First-principles data

At the DFT (PBEsol) level, Hf₂ZrTaO₈ (Amm2) (remark: doubtful) shows a DOS near EF (about ±0.4 eV) of 0.325 states/eV per atom. At the PET-MAD-S 1.6+D3(BJ) (machine-learned potential) level, SrPbCl₄ (P4/nmm) (remark: without LO-TO splitting) shows a highest Γ-point phonon frequency of 263 cm-1. According to DFT (PBEsol), FeNbO₄ (Cmmm) ((001) plane strained biaxially by -2%) (remark: not the ground state) has a maximum distance from Nb to its first-shell neighbors of 1.999 Å and a lattice strain Δd/d0 of the (001) planes of 1.343 %. At the PET-MAD-S 1.6 (machine-learned potential) level, Ge₅C₃ (Pmm2) shows a ΔEf of 0.51 eV atom⁻¹. According to DFT (PBE), RuNiGe₂ (P4/mmm) (ε_biax = +3% in the (001) plane, all other strains zero) has a mean nearest-neighbour distance of 2.643 Å, a smallest first-neighbour distance of germanium of 2.629 Å and a maximum distance from Ge to its first-shell neighbors of 3.145 Å. At the DFT (PBE) level, Ag₂ZrWS₆ (R3) shows a calculated lowest direct bandgap of 0.647 eV. At the HSE06 hybrid DFT level, Lu₂Zr₂O₇ pyrochlore shows a calculated lowest direct bandgap of 3.907 eV. At the PBE+D3(BJ) level, YOI (P4/nmm) (fixed BiOI cell) shows a hole eff. mass (directional harmonic avg.) of 0.705 m_0. According to DFT (PBE), Hf₃Nb₃Al₂C₄ (P3̄m1) (-0.75% uniaxial strain parallel to [0001]) has a DOS near EF (about ±0.4 eV) of 0.320 states/eV per atom, a strain energy per atom of 0.787 meV/atom and a uniaxial stress (tension positive) of -1.974 GPa. According to LDA (VWN), L12 LaPd3 (Pm-3m) (-2% biaxial strain in the (001) plane) (remark: doubtful) has a DOS near EF (about ±0.2 eV) of 0.241 states/eV per atom. At the DFT (PBEsol) level, tetragonal WO₃ (P4/nmm) shows a structural energy difference relative to the P21/c form of 3.94 meV/atom. At the HSE06@PBE level, BiF5 (I4/m) shows a calculated lowest direct bandgap of 4.240 eV. At the SevenNet-0 (machine-learned potential) level, trirutile-type MgTa₂O₆ shows a cell volume per atom of 11.7 Å3/atom. Measurements on it find a volume of 11.38 Å³/atom (diffraction). At the PBE+D3(BJ) level, ordered Zr₀.₅Ti₀.₅Cl₄ (P2) (fixed HfZrCl₈ cell) shows a calculated lowest direct bandgap of 2.490 eV. According to PBE+U, YCr₃Fe₄O₁₂ (C2/m) has a cell volume per atom of 10.7 Å3/atom. At the DFT (PBEsol) level, ZrPtNi₂Si₄ (Pm) (at a pressure of 8 GPa) shows a cell volume per atom of 13.2 Å3/atom.